At the PBE+D3(BJ) level, HfPtS₄ (space group P2/m, no. 10) (+2.4% equibiaxial strain in (100)) (remark: doubtful) shows a mean electronic relative permittivity of 12.38 and a long-wavelength refractive index (mean over directions) of 3.519.
According to PBEsol, ZrO2 (space group Ccce) (on the lattice of TiO2) has a mean electronic relative permittivity of 5.648 and a long-wavelength refractive index (mean over directions) of 2.377. When unstrained ZrO2 (phase not stated) is measured, the electronic permittivity is 4.8 (refractive index squared) and the refractive index is 2.19.
According to RPBE, GaAlP₂ (space group P4̄m2, no. 115) has a mean electronic relative permittivity of 8.907.
At the PBEsol level, NaZnP (space group P4/nmm, no. 129) (-1.5% uniaxial strain parallel to [001]) (remark: doubtful) shows a mean electronic relative permittivity of 9.454.
At the PBE+D3(BJ) level, Mo₂Se₃Te (space group P3m1, no. 156) (-1% equibiaxial strain in (0001)) (remark: doubtful) shows a mean electronic relative permittivity of 15.67 and a long-wavelength refractive index (mean over directions) of 3.959.
According to PBE, HgZn₃S₄ (space group P3m1, no. 156) (-0.75% equibiaxial strain in (0001)) (remark: doubtful) has a mean electronic relative permittivity of 6.885 and a long-wavelength refractive index (mean over directions) of 2.624.
At the PBE level, MgCdZn₂O₄ (space group Amm2, no. 38) (remark: doubtful) shows a mean electronic relative permittivity of 5.022 and a long-wavelength refractive index (mean over directions) of 2.241.
At the PBEsol level, TiSiC₂ (space group P3m1, no. 156) shows a mean electronic relative permittivity of 12.88 and a long-wavelength refractive index (mean over directions) of 3.588.
According to PBE, zinc-blende aluminum antimonide (remark: doubtful) has a mean electronic relative permittivity of 11.95 and a long-wavelength refractive index (mean over directions) of 3.457. Measurements on it find an electronic permittivity of 10.24 and a refractive index of 3.2 (cubic, at 5000 nm).
According to PBEsol, In₂ScBN₄ (space group Cm, no. 8) (remark: doubtful) has a mean electronic relative permittivity of 8.343 and a long-wavelength refractive index (mean over directions) of 2.889.
According to PBE, Sc₈InGaAl₂N₁₂ (space group P1̄, no. 2) (-1.5% equibiaxial strain in (001)) (remark: doubtful) has a mean electronic relative permittivity of 9.347 and a long-wavelength refractive index (mean over directions) of 3.057.
At the PBE+D3(BJ) level, WSeTe (space group P6₃mc, no. 186) (under biaxial strain of +1.5% in the (0001) plane, other dimensions fixed) (remark: doubtful) shows a mean electronic relative permittivity of 14.95.
At the PBEsol level, CuAu-ordered Ga₂PAs (uniaxial [001] strain of +1%, laterally clamped) (remark: doubtful) shows a mean electronic relative permittivity of 12.46.
According to PBEsol+D3(BJ), GeSi5N8 (space group R-3m) has a mean electronic relative permittivity of 5.534, a long-wavelength refractive index (mean over directions) of 2.352 and a birefringence (extraordinary less ordinary index) of 0.023.
According to PBE, HfC (space group P63mc) (remark: doubtful) has a mean electronic relative permittivity of 14.26.
According to PBEsol, boron arsenide (space group F4̄3m, no. 216) (constrained to the BP lattice) has a mean electronic relative permittivity of 9.404, a long-wavelength refractive index (mean over directions) of 3.067 and a birefringence (extraordinary less ordinary index) of 0.000. Experimentally, unstrained BAs (zincblende, F-43m) has a refractive index of 3.29 (298 K).